Compound	Space group	System	Functional	Result	lab value
Fe2Co3	I4/mmm	-	r2SCAN	bulk elastic modulus 202 GPa	-
SrZnBi2	I4/mmm	(112) face	r²SCAN+rVV10	E_surf 0.70 J/m^2	-
NiZrTe2	Cmce	-	r²SCAN+rVV10	average volume per atom 24.8 A^3/atom	-
orthorhombic bismuth tantalate	-	-	r²SCANh	net magnetization 0.00 μ_B/atom	-
Mg(IO3)2	P21	(010) surface	r2SCAN	E_surf 0.58 J/m^2	-
BaAu2	P6/mmm	-	r²SCAN+rVV10	average volume per atom 27.6 A^3/atom	volume = 27.44 Å³/atom (diffraction)
ZrGe2O6	P-31m	-	HSE06	ΔEf -2.31 eV/atom	-
Sb2TeSe2	R-3m	-	HSE06	computed band gap 0.57 eV	-